Benchmark for Pu5Ru3 (I4/mcm)

Volume. Calculations give 21.91 Å³/atom with r²SCAN and 21.44 Å³/atom with PBE. Measurements give 20.63 Å³/atom (diffraction) and 20.83 Å³/atom (diffraction).

Density. Calculations give 14.44 g/cm³ with r²SCAN and 14.75 g/cm³ with PBE. Measurements give 15.07 g/cm³ (W5Si3 type, single crystal, X-ray density, X-ray diffraction) and 14.8 g/cm³ (W5Si3 type).